Calculated properties

orthorhombic YFe₁₀Si₂ [Immm] | DFT (PBE) | maximum spin magnetic moment on a single atom 2.360 μ_B
α-chromic oxide, P = 5 GPa | rev-vdW-DF2 | maximum spin magnetic moment on a single atom 2.594 μ_B; vs observed: Cr2O3 (R-3c) at ambient pressure: ordered moment 2.48 μB (for Cr, spherical neutron polarimetry)
rhombohedral Sb₂FeGaO₆ [R3], -3% biaxial strain parallel to (0001) | DFT (PBE) | maximum spin magnetic moment on a single atom 3.924 μ_B | strain energy E_s 19.15 meV/atom | average in-plane stress (tensile positive) -7.834 GPa
rhombohedral YZrCo₆ [R3m] | DFT (PBE) | maximum spin magnetic moment on a single atom 1.300 μ_B
Sr4CrTaO8 [Cmmm] | PBE+U | maximum spin magnetic moment on a single atom 2.870 μ_B
rhombohedral ScLaBiFeO₆ [R3], under biaxial strain of +2.4% in the (0001) plane, other dimensions fixed | DFT (PBE) | maximum spin magnetic moment on a single atom 4.119 μ_B
cubic CuTi₄AlSe₈ [F-43m] | HSE06 hybrid DFT | maximum spin magnetic moment on a single atom 0.904 μ_B
Li3Co2VO6 [C2/m], -2% uniaxial strain along [010] | DFT (PBEsol) | maximum spin magnetic moment on a single atom 1.508 μ_B | strain energy E_s 3.358 meV/atom | uniaxial stress (tension positive) -6.334 GPa
Rb3CrF6 [I4/mmm] | LDA+U | maximum spin magnetic moment on a single atom 2.807 μ_B
trigonal Li₂CoO₂F [P-3m1] | PBE+U | maximum spin magnetic moment on a single atom 0.000 μ_B
TiVO4 [Cm] | r2SCAN meta-GGA | maximum spin magnetic moment on a single atom 1.036 μ_B
nickel thiophosphate, sheet | PBE+U (remark: not the ground state) | maximum spin magnetic moment on a single atom 1.433 μ_B
Cu2VOF4 [Cmcm] | PBE+U | maximum spin magnetic moment on a single atom 1.910 μ_B
Rb2MnNiF6 [R3m] | PBE+U | maximum spin magnetic moment on a single atom 4.660 μ_B
beta-manganese pyrovanadate [C2/m], -1.2% [010] uniaxial strain | SCAN | maximum spin magnetic moment on a single atom 4.341 μ_B; vs observed: unstrained Mn2V2O7 (alpha, triclinic, P-1): ordered moment 5.19 μB (single crystal, for Mn, 4 K, single-crystal neutron diffraction refinement)
rhombohedral AuCrS₂ [R-3m] | HSE06 hybrid DFT (remark: not the ground state) | maximum spin magnetic moment on a single atom 2.836 μ_B